When Zn substituting for In (4-fold site) in In2GaAlO6 (Cm) (1 in 6) is calculated with DFT (r2SCAN), the M_tot per cell is 1 Bohr magnetons and the largest local spin magnetic moment μ_spin is 0.138 Bohr magnetons.
Measurements on SnTe (Fm-3m) find a shear modulus of 20.8 GPa (isotropic average of measured elastic constants), a Young's modulus of 51.2 GPa (ultrasonic pulse echo), a C11 of 112.5 GPa (298 K), a C12 of 7.5 GPa (298 K), a C44 of 9.69 GPa (298 K) and a Poisson's ratio of 0.3 (ultrasonic pulse echo). We ran vdW-DF on rock salt SnTe (Fm3̄m, No. 225) and found that its Voigt–Reuss–Hill shear modulus is 24.38 GPa, its aggregate Young's modulus Y (VRH) is 59.47 GPa, its single-crystal elastic constant C11 is 95.14 GPa, its single-crystal elastic constant C12 is 5.46 GPa, its single-crystal elastic constant C44 is 15.81 GPa and its Hill-averaged Poisson ratio is 0.220.